DFT results

Crystal	Space group	System	Theory	Remark	Result	experiment
Ta2Pd2AlIn	P-4m2	-	r²SCAN	-	calculated smallest direct gap 0.503 eV	-
Pb₂RuTaO₆	P4/mmm	-	SevenNet-l3i5 (machine-learned potential)	-	cell volume per atom 13 A^3/atom	-
KCu4S3	P4/mmm	-2% biaxial strain in the (001) plane	r²SCAN	-	density of states N(E) averaged over approximately EF ± 0.2 eV 0.440 states/eV per atom	-
SrRhNiBiSb	P4/nmm	+2.25% shear strain between [100] and [001]	GGA-PBEsol	doubtful	E_strained − E_unstrained 0.969 meV per atom	-
TaCo5Zn4	P4/mmm	-	MACE-MPA-0 (machine-learned potential)	without LO-TO splitting	highest phonon wavenumber at q = 0 (without LO–TO splitting) 226 1/cm	-
Sn₅SSe₅Te₄	P3m1	-1% biaxial strain in the (0001) plane	HSE06+D3(BJ)	-	density of states N(E) averaged over approximately EF ± 0.4 eV 0.163 states/eV per atom	-
C18H10Cl2O2S2	P-1	at 3 GPa	rVV10	doubtful	electron band mass 4.42 m_e	-
Y2Cu4Sb5	I4/mmm	-	GGA-PBEsol	-	bulk modulus 82 GPa	-
AlB4Sb3As2	R3m	-	PET-OMat-S (machine-learned potential)	-	heat of formation 0.3 eV per atom	-
bismuth sulfobromide	P3m1	-	r2SCAN+D3(BJ)	-	calculated smallest direct gap 2.037 eV	BiSBr (Pnma): smallest direct gap = 1.97 eV (nanostructure, diffuse reflectance)
Ti₃Mo₅	P4/mmm	-2.4% biaxial strain in the (110) plane	EAM (force field)	-	E_strained − E_unstrained 21.93 meV per atom; avg. in-plane stress (+ = tension) -9.533 GPa	-
Ru2CoPtNi2	P4mm	-	PET-OMat-S (machine-learned potential)	without LO-TO splitting	highest phonon wavenumber at q = 0 (without LO–TO splitting) 258 1/cm	-